* rhombohedral SnSTe (R3m): PBE+D3(BJ) total DOS at the Fermi energy 0.624 states/eV per atom, mean magnitude of the group velocity on the Fermi surface 6.472 10⁵ m/s
* rock salt zirconium nitride (Fm-3m): DFT-PBEsol total DOS at the Fermi energy 0.327 states/eV per atom, mean magnitude of the group velocity on the Fermi surface 10.42 10⁵ m/s
* WMoO4 (Cmmm), +1.5% uniaxial strain along [010], other dimensions held: DFT-PBE total DOS at the Fermi energy 0.301 states/eV per atom, strain energy per atom 4.853 meV/atom, longitudinal stress in uniaxial tension (+) or compression (−) 9.076 GPa
* Ti2AlN MAX phase: DFT-PBEsol total DOS at the Fermi energy 0.496 states/eV per atom, shear modulus (VRH average) 126.1 GPa, polycrystalline Young's modulus (Hill) 301.8 GPa, elastic modulus C11 330.3 GPa, elastic modulus C12 74.29 GPa, elastic modulus C13 94.74 GPa [experiment: shear modulus = 112 GPa (ultrasonic pulse echo), Young's modulus = 277 GPa (211 MAX phase)]
* trigonal CrWSb2 (P-3m1): PW91 total DOS at the Fermi energy 0.650 states/eV per atom, mean magnitude of the group velocity on the Fermi surface 2.558 10⁵ m/s, spin polarisation near the Fermi level 64.39 %, largest on-site spin moment 3.511 μ_B
* tetragonal Pb2BiTaO6 (P4/mmm): DFT-PBE total DOS at the Fermi energy 0.161 states/eV per atom
* hexagonal Zr2P2S (P63/mmc): PW91 total DOS at the Fermi energy 0.055 states/eV per atom
* monoclinic ordered Sn0.5Ge0.5 (C2/m), (001)-plane biaxial strain: +1.5%: DFT-PBEsol total DOS at the Fermi energy 0.513 states/eV per atom, strain energy per atom 3.692 meV/atom, average in-plane stress (σ_xx + σ_yy)/2 (tensile > 0) 1.703 GPa
* ζ′-Ag2Ga, at 3 gigapascals: rSCAN (remark: doubtful) total DOS at the Fermi energy 0.331 states/eV per atom
* TiSnSe4 (P2/m), on the lattice of ZrSnSe4: optB88-vdW total DOS at the Fermi energy 0.334 states/eV per atom
* 1T''-niobium ditelluride, at 3 gigapascals: DFT (LDA) total DOS at the Fermi energy 0.407 states/eV per atom
* ZrTiH4 (C2/m), -3% biaxial strain in the (001) plane: DFT-PBE total DOS at the Fermi energy 0.308 states/eV per atom, strain energy per atom 5.281 meV/atom, average in-plane stress (σ_xx + σ_yy)/2 (tensile > 0) -3.617 GPa